DFT results

r²SCAN predicts that the barium silicide (213) surface (I41/amd) has a work function of 2.82 eV.
r2SCAN+rVV10 predicts that CCa4N4 (Pnma) has an elongation of the equilibrium shape of 1.048, a flatness of the equilibrium shape of 1.04, a share of the equilibrium shape on its main form of face of 32 %, a mean surface energy of the equilibrium shape of 0.98 J/m², a formation energy of a 5 nm particle of -0.933 eV per atom and a sphericity of the equilibrium shape of 0.91.
r2SCAN+rVV10 predicts that Cd4Hg7MoS4Te8 (P1) has a shear modulus of 10 GPa and a Young's modulus of 27 GPa.
HSE06 predicts that MgO4Zn3 (Pmn21) has a calculated least direct gap of 3.19 eV, a density of 4.96 g/cm³ and an energy above competing phases of 18 meV/atom. Experimentally, MgO4Zn3 (alloy, P63mc) has a band gap of 3.83 eV (film, optical absorption).
TASK gives CdTe2Zn (I-42d) a calculated excess of the least direct gap over the band gap in TASK of 0.00 eV.
r2SCAN+rVV10 gives the CaO3Sn2 (010) surface (Pcca) a surface energy of 0.08 J/m².
r2SCAN+rVV10 gives Cu2OZr4 (Fd-3m) a bulk modulus of 148 GPa.
r²SCAN gives CaCu3Co4O12 (Im-3) an elongation of the equilibrium shape of 1, a flatness of the equilibrium shape of 1, a mean surface energy of the equilibrium shape of 1.229 J/m² and a formation energy of a 5 nm particle of -1.179 eV per atom.
r²SCAN gives r-Al2Ti a density of 3.59 g/cm³, an energy above competing phases of -20 meV/atom, a cohesive energy of 4.43 eV/atom and a states at Fermi level of 0.33 per eV per atom. When it is measured, the density is 3.512 g/cm³ (X-ray density).
r2SCAN+rVV10 predicts that HfLaO6Sb (P312) has a bulk modulus of 142 GPa.
r2SCANh gives CaHg3Mg8S12 (P1) a calculated band gap of 2.97 eV.
r2SCAN+D4 predicts that telluronevskite (Bi3TeSe2) (P-3m1) has a density of 7.90 g/cm³, an energy above competing phases of 3 meV/atom and a states at Fermi level of 0.05 per eV per atom.
the study of a defect (r2SCAN, against HSE06's band edges) predicts that a Sr atom occupying a La lattice site (Sr_La) in Ag5F8La (I-4m2) has a defect's formation energy in mid-gap, under the growth that favours it of 0.17 eV and a defect's formation energy in mid-gap on its cheapest site, under the growth that favours it of 0.17 eV.
HSE06 gives ZrI2 (Pmn21) a calculated band gap of 0.68 eV. When it is measured, the band gap is 0.1 eV (β (WTe2 type), approximate, electrical).
r2SCAN+rVV10 gives As3In4S (I-42m) a magnetic moment of 0.00 μB per atom.
the study of doping limits (r2SCAN, against HSE06's band edges) gives Ga3NO3 (R-3m) a n-type doping limit below the conduction-band bottom of -0.11 eV and a p-type doping limit above the valence-band top of 2.76 eV.